Computed values

Compound, Space group, Case, experiment, Functional, Remark, Result
COS, R3m, at 1 GPa, -, HSE06+D3, -, lowest optical phonon frequency at Γ (imaginary shown as negative) 110.6 1/cm
WAlO4, Immm, at 20 GPa, -, PBEsol, "doubtful: the cells may differ in a second way, such as a distortion that only some of them made, so their differences needn't come from the stated change", DOS within ~0.4 eV of EF 0.469 states/eV per atom
AgSb2F12, P-1, -1.6% biaxial strain in the (001) plane, -, r²SCAN+D3(BJ), -, energy difference ΔE with respect to the unstrained lattice 0.923 meV/atom; average in-plane stress (tensile positive) -0.600 GPa
Fe3Al2Sn, P-3m1, -, -, r2SCAN, -, theoretical E_gap 0.0 eV
Hg2ZnTe3, P-3m1, -, -, PBEsol, -, formation energy from the elements -0.1 eV/atom
inverse perovskite Sc3InN, -, at 1.5 GPa, Sc3InN (Pm-3m) at ambient pressure: volume 17.60 Å³/atom (diffraction), HSE06, -, average volume per atom 17 Å3/atom
Ni2CoAl3, P4/mmm, -, -, PBEsol, -, DOS within ~0.2 eV of EF 0.506 states/eV per atom
SrMg2P2, I4/mmm, on the lattice of BaMg2P2, -, LDA, -, direction-averaged hole mass mh (harmonic mean) 0.504 m_e
Nb2TiVO8, Cmmm, -, -, PET-OMat-S (machine-learned potential), -, average volume per atom 12 Å3/atom
CaMgZn2Se4, Imm2, -, -, LDA, -, electron band mass 0.15 m_e
C14H10, P21, at 3 GPa, -, r²SCAN+D3(BJ), -, d_max from C to its first coordination shell 1.443 Å; volume change -14.12 %
VSn2TaO8, Immm, -, -, HSEsol, -, largest local magnetic moment (spin contribution) 1.652 μB
FeCo2Ni9, P4/mmm, -, -, r2SCAN, -, average volume per atom 11 Å3/atom
CdSnN2, I41/amd, -, -, PBEsol, -, bulk modulus K 152 GPa
tetragonal BiOBr, P4/nmm, "-4.5% biaxial strain in the (001) plane, other dimensions held", -, r²SCAN+D3(BJ), -, direction-averaged hole mass mh (harmonic mean) 0.812 m_e; median optical excitation energy 6.250 eV; energy difference ΔE with respect to the unstrained lattice 56.90 meV/atom; average in-plane stress (tensile positive) -10.50 GPa
GaAl2B2Sb5, R3m, -, -, r2SCAN, -, formation energy from the elements 0.2 eV/atom
CrCo2PdN, P4/mmm, -, -, PBEsol, -, DOS within ~0.2 eV of EF 1.131 states/eV per atom; spin polarization near the Fermi level 4.83 %; largest local magnetic moment (spin contribution) 1.686 μB
Sc2SbSe, R-3m, -2.4% biaxial strain in the (11-20) plane, -, MACE-MPA-0 (machine-learned potential), -, energy difference ΔE with respect to the unstrained lattice 11.04 meV/atom; average in-plane stress (tensile positive) -3.340 GPa
Ta2Cd, I4/mmm, -, -, SOGGA, -, elastic modulus C44 102.3 GPa
TaNi3, Pmmn, -, -, LDA, -, formation energy from the elements -0.4 eV/atom
Pd2BiTe, P-6m2, -2.4% uniaxial strain along [1-100], -, PBEsol+DMFT, -, maximum PM-phase persistent d-shell moment 0.030 μB; largest unscreened (instantaneous) d-shell local moment 0.706 μB; quasiparticle mass renormalization 1.022
Cd5Sn3, P4/mmm, -, -, HSE06, doubtful: it relaxed to a cell whose proportions differ from the given one's by over 8%, lowest optical phonon frequency at Γ (imaginary shown as negative) -26.37 1/cm
TiMnAu6, P4/mmm, -, -, PBEsol+DMFT, -, maximum PM-phase persistent d-shell moment 3.881 μB; largest unscreened (instantaneous) d-shell local moment 3.942 μB
CaY2Au2AgIn3, Imm2, -, -, LDA, doubtful: it includes the strain energy of another functional's geometry, E − E(Amm2 ordering) -3.186 meV/atom
HfZrTi2Pd4Cu4Ga4, I-42m, at 2.5 GPa, -, PBEsol, -, DOS within ~0.4 eV of EF 0.422 states/eV per atom
FeRh2Ga3, P4/mmm, -, -, HSE06, -, average volume per atom 13 Å3/atom
Ba2RuZnO6, Fm-3m, -, -, HSE06, not the ground state, net magnetic moment μ 0.2 Bohr magnetons per atom
Sc4PtAg3, P4/mmm, -, -, HSE06, -, formation energy from the elements -0.6 eV/atom
Y2TiNiSi2, P-4m2, -, -, PET-OMat-S (machine-learned potential), without LO-TO splitting, highest-frequency Γ mode without LO–TO splitting 369 1/cm
C3H5AuClN, P2_1/m, at 4 GPa, -, rVV10, doubtful: the cell isn't fully relaxed, electron band mass 1.78 m_e
Cu2MnCl4, I-4, -, -, sX-LDA, -, direction-averaged hole mass mh (harmonic mean) 1.199 m_e; largest local magnetic moment (spin contribution) 4.686 μB
1T-TaS2, P-3m1, -, -, r²SCAN+rVV10, -, elastic modulus C13 12.55 GPa; elastic modulus C33 48.87 GPa; elastic modulus C44 15.53 GPa; νH 0.218